Calculated properties

Cs2TaVCl12 (P2/m)
functional: DFT (PBEsol)
volume: 30.6 Å^3/atom

TlCdFBr2 (P21/m)
functional: r²SCAN+rVV10
volume: 26.9 Å^3/atom

Hf3ZrNi4Au2 (Amm2)
functional: PET-OMat-S (machine-learned potential)
volume: 16.2 Å^3/atom

Y2Ni2Ga (Immm)
functional: r2SCAN meta-GGA
volume: 18.3 Å^3/atom

Pb3STe2 (C2/m)
functional: r2SCAN meta-GGA
volume: 31.9 Å^3/atom

CrMnSe4 (P2/m)
functional: rVV10
volume: 21.0 Å^3/atom

Mg4Zn4SeTe7 (Pmm2)
functional: B3LYP
volume: 31.6 Å^3/atom

CaMg2CdTe3Se (Immm)
functional: PET-MAD-S 1.6 (machine-learned potential)
volume: 27.1 Å^3/atom

In4GaAs5 (R3m)
functional: PET-OMAD-S (machine-learned potential)
volume: 27.2 Å^3/atom

BaSiTe3 (P-1)
functional: DFT (PBEsol)
volume: 35.0 Å^3/atom

Fe5Ga3 (Cmmm)
functional: SevenNet-l3i5 (machine-learned potential)
volume: 12.5 Å^3/atom

CaCu3PdZn2 (Fmm2)
functional: N12
volume: 15.1 Å^3/atom

K4Ag2Au2SeS3 (Imm2)
functional: r2SCAN meta-GGA
volume: 25.5 Å^3/atom

B2 PtAl (Pm-3m)
functional: DFT-LDA
volume: 14.0 Å^3/atom

Rb2RuI6 (Fm-3m)
functional: DFT (PBEsol)
volume: 37.1 Å^3/atom

wurtzite InAs (P63mc)
functional: PET-OMat-S (machine-learned potential)
volume: 29.7 Å^3/atom
expt.: InAs (F-43m): volume = 27.79 Å³/atom (diffraction)

CaAg (Pm-3m)
functional: r2SCAN meta-GGA
volume: 25.0 Å^3/atom
expt.: CaAg (Cmcm): volume = 27.05 Å³/atom (diffraction)

PbSnSSe (Cm)
functional: DFT (PBEsol)
volume: 25.6 Å^3/atom

Cu21SiGe2 (Immm)
functional: DFT (PBEsol)
volume: 11.6 Å^3/atom

In2AlGa2As4Sb (Cm)
functional: DFT (PBEsol)
volume: 26.0 Å^3/atom

Au3Cu2 (Fmmm)
functional: SevenNet-0 (machine-learned potential)
volume: 15.6 Å^3/atom

TiZr2N (C2/m)
functional: DFT (PBEsol)
volume: 16.4 Å^3/atom

Sc6Hf3TiN8 (Cm)
functional: r2SCAN meta-GGA
volume: 12.7 Å^3/atom

Ir4CuGa3 (Fmmm)
functional: r2SCAN meta-GGA
volume: 13.5 Å^3/atom

SnGe5Si2 (I-4)
functional: OFR2
volume: 23.0 Å^3/atom

Pd5Se2 (C2/c)
functional: DFT (PBEsol)
volume: 15.8 Å^3/atom

La4AlInO (I4mm)
functional: HSE06 hybrid DFT
volume: 29.8 Å^3/atom

Nb3VS8 (Imm2)
functional: r²SCAN+D3(BJ)
volume: 18.9 Å^3/atom

PtZn (Pmmn)
functional: r²SCAN+SOC
volume: 14.5 Å^3/atom
expt.: PtZn (P4/mmm): volume = 14.40 Å³/atom (diffraction)

Cd5ZnSe6 (P31m)
functional: DFT (PBEsol)
volume: 27.2 Å^3/atom

TaNO (I41md)
functional: r2SCAN meta-GGA
volume: 13.1 Å^3/atom
expt.: TaNO (P21/c): volume = 10.66 Å³/atom (diffraction)

Ti2WNi (P4/mmm)
functional: r2SCAN meta-GGA
volume: 14.7 Å^3/atom